[the Bethe-Salpeter equation (on r2SCAN's bands)] AgNO3 (lunar caustic) [No. 161]: BSE binding energy of the lowest singlet exciton = 1.519 eV, energy separation from S1 to the first bright excitonic state = 854 meV, splitting between the lowest singlet and the first non-dark singlet = 435 meV, total oscillator strength of the first bright excitonic transition = 0.64 per nm³, polarization-maximized oscillator strength of the lowest bright excitonic transition = 1.0 per nm³, exciton singlet–triplet splitting = 336.8 meV
[r2SCAN] Cs2LiAgBr4 [No. 115]: density ρ = 4.30 g/cm3, energy relative to the most stable decomposition products = 29 meV atom⁻¹, cohesive energy of the solid = 2.95 eV atom⁻¹
[PBEsol with the coupling to phonons] SrCu4Ag [Cmmm]: linear specific heat coefficient = 7.54 mJ/(mol K²)
[HSE06] Ba(IO3)2 (barium iodate) [No. 8]: theoretical bandgap = 4.32 eV
[r2SCAN+rVV10] LiLa3Bi5 [No. 193]: formation energy = -0.89 eV atom⁻¹
[r2SCAN+rVV10] CsBiCl2F2 [No. 63]: formation energy = -2.16 eV atom⁻¹
[PBEsol, for one domain at 0 K] YMoSbO6 [No. 29]: absolute value of the piezoelectric charge constant d33 along the c axis = 3.7 pC/N
[r2SCAN with the coupling to phonons] CaH (calcium monohydride) [No. 129]: Sommerfeld constant γ from r2SCAN = 2.46 mJ/(mol K²)
[r2SCAN+rVV10] ThRh3Ga2 [No. 191]: formation energy = -0.88 eV atom⁻¹
[r2SCAN] Pt2NbAl [No. 194]: average volume per atom = 16.3 Å³ per atom
[optB86b-vdW] PbHg2I6 [No. 1]: magnetic moment per atom = 0.00 Bohr magnetons per atom
[HSE06] PbTe2F10 [No. 115]: theoretical bandgap = 6.35 eV
[PET-OMAD, quasi-harmonic to first order (on a structure that the potential relaxed and DFT didn't)] marcasite-type ruthenium diphosphide [No. 58]: direction-averaged linear CTE at room temperature (MLIP) = 5.2 ×10⁻⁶ K⁻¹, linear thermal expansivity α averaged over 300–1000 K with a machine-learned force field = 6.0 ×10⁻⁶ K⁻¹, Grüneisen parameter γ at room temperature (MLIP) = 1.13, linear thermal expansion coefficient along the a axis at room temperature from a machine-learning potential = 8.4 ×10⁻⁶ K⁻¹, MLIP-predicted axial thermal expansion coefficient αb at room temperature = 5.3 ×10⁻⁶ K⁻¹, linear thermal expansion coefficient αc at room temperature calculated with a machine learning interatomic potential = 2.0 ×10⁻⁶ K⁻¹
[r2SCAN] T2-MgAl2C2: formation energy = -0.19 eV atom⁻¹
[r2SCAN+rVV10] cubic perovskite cesium europium trichloride: density ρ = 3.74 g/cm3, energy relative to the most stable decomposition products = 17 meV atom⁻¹, cohesive energy of the solid = 4.04 eV atom⁻¹
[r2SCAN+rVV10, for the best-conducting or the mean polarisation] Th2NbN3 [No. 71]: lowest plasmon energy ħω_p (highest-conductivity or averaged polarization) = 14.92 eV
[r2SCAN] Li2LaP2 [I4/mmm]: theoretical bandgap = 0.00 eV
[evGW0 from PBE] hexagonal Y2O2S [P-3m1]: minimum vertical QP gap in eigenvalue-only self-consistent GW with fixed W (evGW0) = 4.95 eV
[a switching path (energies and Berry phases in r2SCAN)] CsSb2F7 [C2]: intrinsic coercive field = 4.3 MV/cm
[r2SCAN] HfPt2 [No. 139]: density ρ = 18.33 g/cm3, energy relative to the most stable decomposition products = 66 meV atom⁻¹, cohesive energy of the solid = 7.02 eV atom⁻¹, N(EF) = 0.51 per eV per atom
[HSE06] MgI3(SCN) [No. 31]: theoretical bandgap = 1.46 eV
[r2SCAN] La3ThAs4 [No. 221]: magnetic moment per atom = 0.00 Bohr magnetons per atom
[r2SCAN] Rb2PbF6 (rubidium hexafluoroplumbate(IV)) [No. 164]: formation energy = -2.64 eV atom⁻¹
[r2SCAN] Na4Ti11O24 [No. 12]: density ρ = 3.53 g/cm3, energy relative to the most stable decomposition products = 11 meV atom⁻¹, cohesive energy of the solid = 6.31 eV atom⁻¹
[r2SCAN] Na2AuAs [No. 63]: average volume per atom = 22.6 Å³ per atom
[r2SCAN+rVV10] HgBr2 (mercury dibromide) [No. 122]: theoretical direct gap Eg^dir = 1.81 eV; vs expt.: HgBr2 (Cmc21): band gap 3.3 eV
[r2SCAN+rVV10] Pb2SnF6 [No. 14]: formation energy = -2.55 eV atom⁻¹
[r2SCAN+U] LaFeF6 [P3]: average volume per atom = 13.9 Å³ per atom
[r2SCAN+rVV10] CsAs4O6Br [P6/mmm]: formation energy = -1.46 eV atom⁻¹
[r2SCAN+rVV10] Ca3BiCl3 [Pm-3m]: average volume per atom = 30.3 Å³ per atom
[r2SCAN] CsCl-type SrCd: density ρ = 5.03 g/cm3, energy relative to the most stable decomposition products = -28 meV atom⁻¹, cohesive energy of the solid = 1.77 eV atom⁻¹, N(EF) = 0.69 per eV per atom
[PBEsol] half-Heusler MgAuSn [F-43m]: ρ(300 K) for 8 nm × 8 nm wire = 19.8 uOhm cm